Within r2SCAN meta-GGA, Ta2Ru3In in P4/mmm is found to have an a of 3.180 Å, a unit-cell edge length c of 9.474 Å, a calculated density of 13.51 g cm⁻³ and a mean distance to the closest neighbouring atom of 2.712 Å. Within r2SCAN meta-GGA, In4N2PSb in Cm is found to have an a of 13.57 Å, a b-axis lattice constant of 3.817 Å, a unit-cell edge length c of 6.940 Å, a calculated density of 5.982 g cm⁻³, a mean distance to the closest neighbouring atom of 2.301 Å and a ∠(a, c) of the conventional cell of 98.58 °. Cd4SnS5 in I4/mmm was studied in r2SCAN meta-GGA, where its a equals 3.918 Å, its unit-cell edge length c equals 27.46 Å, its calculated density equals 5.740 g cm⁻³ and its mean distance to the closest neighbouring atom equals 2.706 Å. Cd2Zn3SSe4 in R3m (-3% biaxial strain in the (11-20) plane) was studied in HSE06 hybrid DFT, where its a equals 4.050 Å, its unit-cell edge length c equals 49.12 Å, its calculated density equals 5.340 g cm⁻³, its mean distance to the closest neighbouring atom equals 2.433 Å, its shortest bond length from S to its first coordination sphere equals 2.312 Å and its distance from sulfur to the furthest atom in its first coordination sphere equals 2.513 Å. Within r2SCAN meta-GGA, Ti2W3 in R-3m is found to have an a of 4.485 Å, a unit-cell edge length c of 13.72 Å, a calculated density of 13.49 g cm⁻³ and a mean distance to the closest neighbouring atom of 2.702 Å. Within r2SCAN meta-GGA, ScRu6P4 in P-6m2 is found to have an a of 6.886 Å, a unit-cell edge length c of 3.653 Å, a calculated density of 8.584 g cm⁻³ and a mean distance to the closest neighbouring atom of 2.386 Å. When it is measured, a = 6.9, c = 3.625 Å (single crystal, single-crystal X-ray diffraction). Within r2SCAN meta-GGA, PtS in P42/mmc (at 9 GPa) is found to have an a of 3.395 Å, a unit-cell edge length c of 6.109 Å, a calculated density of 10.71 g cm⁻³, a mean distance to the closest neighbouring atom of 2.284 Å, a shortest bond length from Pt to its first coordination sphere of 2.284 Å and a distance from platinum to the furthest atom in its first coordination sphere of 2.284 Å. When PtS (P42/mmc) at ambient pressure is measured, a = 3.47, c = 6.11 Å (X-ray powder diffraction). When PtS (cooperite, P42/mmc) at ambient pressure is measured, the density is 10.254 g/cm³ (298 K, X-ray diffraction). Within r2SCAN meta-GGA, Nb3MoRu2 in Cmmm (+1.5% biaxial strain in the (001) plane) is found to have an a of 4.551 Å, a b-axis lattice constant of 13.68 Å, a unit-cell edge length c of 3.144 Å, a calculated density of 9.784 g cm⁻³, a mean distance to the closest neighbouring atom of 2.752 Å and a shortest bond length from Nb to its first coordination sphere of 2.738 Å. Zr2SSe2Te in Pm was studied in r²SCAN+D3(BJ), where its a equals 6.396 Å, its b-axis lattice constant equals 3.804 Å, its unit-cell edge length c equals 6.583 Å, its calculated density equals 5.186 g cm⁻³, its mean distance to the closest neighbouring atom equals 2.657 Å and its Zr–neighbour distance averaged over the 6 closest atoms equals 2.712 Å. HgZnSTe in I2_12_12_1 was studied in r2SCAN meta-GGA, where its a equals 5.927 Å, its b-axis lattice constant equals 5.988 Å, its unit-cell edge length c equals 12.13 Å, its calculated density equals 6.568 g cm⁻³, its mean distance to the closest neighbouring atom equals 2.495 Å and its shortest bond length from S to its first coordination sphere equals 2.347 Å. Within r2SCAN meta-GGA, WC-type HfS in P-6m2 (-2.4% biaxial strain in the (11-20) plane) is found to have an a of 3.351 Å, a unit-cell edge length c of 3.352 Å, a calculated density of 10.49 g cm⁻³, a mean distance to the closest neighbouring atom of 2.562 Å, a shortest bond length from Hf to its first coordination sphere of 2.562 Å and a distance from hafnium to the furthest atom in its first coordination sphere of 2.584 Å. Experiment gives unstrained HfS (hexagonal, P-6m2) a = 3.375, c = 3.435 Å. Mg2AgInSe4 in I-42m was studied in r2SCAN meta-GGA, where its a equals 6.076 Å, its unit-cell edge length c equals 11.77 Å, its calculated density equals 4.488 g cm⁻³, its mean distance to the closest neighbouring atom equals 2.591 Å, its shortest bond length from Ag to its first coordination sphere equals 2.666 Å and its distance from silver to the furthest atom in its first coordination sphere equals 2.666 Å. Zr3N2O3 in Cmcm was studied in r2SCAN meta-GGA, where its a equals 4.048 Å, its b-axis lattice constant equals 10.64 Å, its unit-cell edge length c equals 10.65 Å, its calculated density equals 5.064 g cm⁻³ and its mean distance to the closest neighbouring atom equals 2.105 Å. Within r2SCAN meta-GGA, Na3HgF6 in R3 (at 4 GPa) is found to have an a of 5.652 Å, a unit-cell edge length c of 14.31 Å, a calculated density of 4.825 g cm⁻³, a mean distance to the closest neighbouring atom of 2.169 Å, a shortest bond length from F to its first coordination sphere of 2.153 Å and a distance from fluorine to the furthest atom in its first coordination sphere of 2.316 Å. ZrRu3C in Pm-3m was studied in r2SCAN meta-GGA, where its a equals 4.072 Å, its calculated density equals 9.995 g cm⁻³ and its mean distance to the closest neighbouring atom equals 2.205 Å. chalcopyrite AgAlS2 in I-42d (-1.2% biaxial strain in the (001) plane) was studied in r2SCAN meta-GGA, where its a equals 5.654 Å, its unit-cell edge length c equals 10.52 Å, its calculated density equals 3.929 g cm⁻³, its mean distance to the closest neighbouring atom equals 2.327 Å, its shortest bond length from Ag to its first coordination sphere equals 2.549 Å and its distance from silver to the furthest atom in its first coordination sphere equals 2.549 Å. In experiments on unstrained AgAlS2 (chalcopyrite, I-42d), a = 5.7, c = 10.26 Å (298 K) and the density is 3.94 g/cm³. Within r2SCAN meta-GGA, Al4AsS3 in I4/mmm (+2.4% uniaxial deformation along [001]) is found to have an a of 5.146 Å, a unit-cell edge length c of 10.59 Å, a calculated density of 3.306 g cm⁻³, a mean distance to the closest neighbouring atom of 2.573 Å, a shortest bond length from S to its first coordination sphere of 2.573 Å and a distance from sulfur to the furthest atom in its first coordination sphere of 2.667 Å. Within r2SCAN meta-GGA, SrZn2O3 in Immm is found to have an a of 3.322 Å, a b-axis lattice constant of 4.261 Å, a unit-cell edge length c of 10.43 Å, a calculated density of 5.991 g cm⁻³, a mean distance to the closest neighbouring atom of 2.103 Å and a Sr–neighbour distance averaged over the 8 closest atoms of 2.679 Å. Within r2SCAN meta-GGA, In2GaNSb2 in P3m1 is found to have an a of 4.149 Å, a unit-cell edge length c of 10.47 Å, a calculated density of 5.926 g cm⁻³, a mean distance to the closest neighbouring atom of 2.422 Å, a shortest bond length from Sb to its first coordination sphere of 2.587 Å and a distance from antimony to the furthest atom in its first coordination sphere of 2.874 Å. SrPdBi2O6 in R3 was studied in r2SCAN meta-GGA, where its a equals 5.916 Å, its unit-cell edge length c equals 14.80 Å, its calculated density equals 7.862 g cm⁻³ and its mean distance to the closest neighbouring atom equals 2.122 Å. Within r2SCAN meta-GGA, molybdenum dinitride in P-6m2 (-1% equibiaxial strain in (0001)) is found to have an a of 2.880 Å, a unit-cell edge length c of 3.896 Å, a calculated density of 7.353 g cm⁻³, a mean distance to the closest neighbouring atom of 1.622 Å, a shortest bond length from Mo to its first coordination sphere of 2.082 Å and a distance from molybdenum to the furthest atom in its first coordination sphere of 2.082 Å. CdZn2STe2 in C222 was studied in r2SCAN meta-GGA, where its a equals 4.224 Å, its b-axis lattice constant equals 7.236 Å, its unit-cell edge length c equals 9.706 Å, its calculated density equals 5.938 g cm⁻³ and its mean distance to the closest neighbouring atom equals 2.601 Å. CsKPdC2 in P3m1 was studied in HSE06 hybrid DFT, where its a equals 5.468 Å, its unit-cell edge length c equals 5.286 Å, its calculated density equals 3.670 g cm⁻³ and its mean distance to the closest neighbouring atom equals 2.184 Å. Zr2CoNi in P2_1/m was studied in r2SCAN meta-GGA, where its a equals 5.226 Å, its b-axis lattice constant equals 4.034 Å, its unit-cell edge length c equals 6.488 Å, its calculated density equals 7.665 g cm⁻³, its mean distance to the closest neighbouring atom equals 2.626 Å and its ∠(a, c) of the conventional cell equals 108.1 °.